According to MACE-MPA-0 (machine-learned potential), the (100) surface of TiSi (space group Cmmm) (5.4 Å film) has a surface energy of 1.71 J/m².
According to PBE, the Pd (111) surface (11.4-Å-thick slab) has a density of states within about 0.2 eV of the Fermi level of 2.335 states/eV per atom.
According to LDA, the (100) surface of CoPd (space group Pmmn) (9.2 Å film) (remark: doubtful: it includes the strain energy of another functional's geometry) has a surface energy of 2.54 J/m².
At the r2SCAN level, Zn6P3IBr2 (space group P31m, no. 157) shows an electron effective mass of 0.24 electron masses.
At the PBEsol level, a neutral O-site vacancy (site 1 of 3) in Ti3HfO8 (space group Cmmm, no. 65) (24-atom cell, μi = μi(pure element)) shows a formation energy of 4.81 eV.
At the WC level, Sn3MgO4 (space group P2_1/m, no. 11) shows a calculated band gap of 0.56 eV.
At the PBEsol level, the CsICl2 (11-20) surface (space group R-3m, no. 166) (6.0-Å-thick slab) shows an ionization energy of 5.99 eV.
According to r2SCAN, Sn2GeSi7 (space group Cm, no. 8) has a density of states within about 0.4 eV of the Fermi level of 0.073 states/eV per atom.
According to LDA, CaSi2 (space group P4_332, no. 212) has a calculated gap between filled and empty levels of 0.000 eV.
According to LAK, a 2D sheet of Hf2S2SeTe (remark: doubtful) has an ionization energy of 5.06 eV.
Measurements on Yb (Fm-3m) find a volume of 41.28 Å³/atom (diffraction). At the PET-OMat-S (machine-learned potential) level, fcc Yb (space group Fm-3m) shows a volume of 29.7 Å³ per atom.
According to PBE, Ag2Na3F5 (space group Immm, no. 71) has a calculated band gap of 0.99 eV.